Computed values

PET-MAD-S 1.6 (machine-learned potential) predicts that cubic RbCdF3 (space group Pm-3m) (remark: without LO-TO splitting) has a highest zone-center phonon of 429 cm⁻¹. r2SCAN gives alpha-silver antimony disulfide (space group C2/c) (uniaxially strained by -0.75% along [001]) a longest distance from Ag to its first shell of neighbours of 2.630 Å and a mean transverse strain of 0.282 %. TPSS gives 4H-Si (space group P63/mmc) a volume of 20.2 Å³ per atom. Measurements on Si (Fd-3m) find a volume of 20.02 Å³/atom (diffraction). PBEsol gives Ga4Al2N3P3 (space group Cm) (-4.5% biaxial strain in the (100) plane) a longest distance from Ga to its first shell of neighbours of 2.332 Å and a strain normal to the (100) plane of 4.007 %. PBE predicts that GaAlP2 (space group P-4m2) (+2% biaxial (001) strain at constant perpendicular cell length) has a mean distance to the nearest neighbour of 2.413 Å, a shortest distance from P to its first shell of neighbours of 2.411 Å and a longest distance from P to its first shell of neighbours of 2.422 Å. LAK predicts that a two-dimensional crystal of Sn2SSe (+1.6% in-plane uniaxial strain perpendicular to the shortest lattice vector) has an electron affinity of 3.08 eV. r2SCAN predicts that a sheet of V2O5 (+3% uniaxial strain along a shortest lattice vector, other dimensions held) has an electron affinity of 6.64 eV. PBEsol+D3(BJ) predicts that In3GaSe2S2 (space group P3m1) ((0001)-plane biaxial strain: -1%) has a calculated smallest direct gap of 0.664 eV. PBE+U predicts that Sr2FeP2O8 (space group C2/m) has a lattice constant a of 11.70 Å, a lattice constant b of 5.227 Å, a lattice constant c of 6.651 Å and a β of the conventional cell of 105.9 °. PBEsol predicts that SmLa (space group P4/mmm) has a calculated band gap of 0.00 eV. RPBE predicts that YLuSi2O7 (space group C2) (uniaxially strained by +2.25% along [010]) has a calculated band gap of 5.08 eV. r2SCAN gives CaVAsO6 (space group Cm) (+1% biaxial strain in the (001) plane) a volume of 14.5 Å³ per atom. PBEsol+D3(BJ) predicts that Se (elemental selenium) (space group Pbam) (remark: doubtful: it relaxed to a cell whose proportions differ from the given one's by over 8%) has a calculated band gap of 0.00 eV. In experiments on Se (hexagonal tellurium structure), the band gap is 1.8 eV (298 K). PBEsol gives GeFe2O4 (space group Fd-3m) (at 12 GPa) a density of states within about 0.4 eV of the Fermi level of 0.433 states/eV per atom, a spin polarisation near the Fermi level of -98.86 % and a largest spin moment on one atom of 3.678 μB. Experimentally, GeFe2O4 (Fd-3m) has an ordered moment of 3 μB (for Fe, give or take 0.1, in a non-coplanar order with six propagation vectors, by neutron diffraction, on a single crystal). GFN1-xTB (tight binding) gives GeTi3O8 (space group R3m) ((0001)-plane biaxial strain: +2.4%) a volume of 21.5 Å³ per atom. PBE predicts that InAlN2 (space group P3m1) (cell parameters taken from ScAlN2) has an electron effective mass of 0.19 electron masses. PBEsol+D3 gives Ga3AlP2Sb2 (space group Amm2) a formation energy of -0.21 eV per atom. PBE0@PBE predicts that WMo3S3Te5 (space group Pm) (at 1 GPa) has a calculated smallest direct gap of 2.124 eV. PBEsol+D3(BJ) gives In3Li5O4 (space group P2) a density of states within about 0.4 eV of the Fermi level of 0.129 states/eV per atom. PBE gives Ni9Al3C (space group P4/mmm) ((001)-plane biaxial strain: -1.2%) a strain normal to the (001) plane of 1.504 %. PBE predicts that 3C-carborundum (space group F-43m) (uniaxially strained by +1.5% along [110]) has a volume of 10.7 Å³ per atom. As measured, unstrained SiC (F-43m) has a volume of 10.35 Å³/atom (diffraction). r2SCAN predicts that Sn3Ge3N8 (space group R3) has a calculated band gap of 0.80 eV. LDA predicts that BaMoP2O8 (space group C2/m) (remark: doubtful: differences from other cells or methods may come from unequal k-meshes, smearings or other settings) has a largest spin moment on one atom of 1.009 μB. Experimentally, it has an ordered moment of 1.42 μB (for Mo, with a calculated covalent form factor, at 1.5 K, by neutron diffraction, on a powder). PBE gives MgGeO3 (magnesium metagermanate) (space group Cm) (remark: doubtful: the gap is so narrow that the bands may be crossed or inverted) a calculated smallest direct gap of 0.225 eV. In experiments on MgGeO3 (Pbca), the optical gap is 5.68 eV (polycrystal, 295 K, diffuse reflectance). EAM (force field) predicts that Co2PdNi4 (space group R-3m) has a shear modulus (Hill average) of 68.46 GPa, a Young's modulus (Hill average) of 181.6 GPa, an elastic constant C11 of 285.2 GPa, an elastic constant C12 of 126.7 GPa, an elastic constant C13 of 108.0 GPa and an elastic constant C33 of 311.4 GPa. PBE+D3(BJ) predicts that TiS2 (titanium disulphide) (space group P-3m1) ((0001)-plane biaxial strain: +2.4%) has a volume of 18.6 Å³ per atom. In the lab, unstrained TiS2 (P-3m1) shows a volume of 18.96 Å³/atom (diffraction). r2SCAN predicts that NbSb2 (niobium diantimonide) (space group C2/m) ((010)-plane biaxial strain: +1.6%) has an energy relative to the unstrained cell of 7.470 meV/atom and a mean in-plane stress, positive in tension of 3.254 GPa. LDA predicts that GeS2 (space group I-42d) (+3% uniaxial strain along [110], other dimensions held) has a calculated band gap of 2.36 eV. When unstrained GeS2 (amorphous, glass) is measured, the optical gap is 3.2 eV (approximate). PBEsol+SOC predicts that AuBe (space group P213) has a calculated band gap of 0.00 eV. In experiments on it, the band gap is 0 eV (a metal, no gap). GFN1-xTB (tight binding) predicts that Ge3Si5 (space group Pmm2) (+1% biaxial strain in the (001) plane) (remark: without LO-TO splitting) has a highest zone-center phonon of 432 cm⁻¹. PBE predicts that InAl2Sb3 (space group P3m1) has an elastic constant C33 of 89.17 GPa, an elastic constant C44 of 22.44 GPa, a Poisson's ratio (Hill average) of 0.262, a Vickers hardness (empirical estimate) of 3.839 GPa, a longitudinal speed of sound in a polycrystal of 4.145 km/s and a transverse speed of sound in a polycrystal of 2.353 km/s. r2SCAN gives In2GaAlS6 (space group R3) a hole mass (harmonic mean over directions) of 0.698 m_e.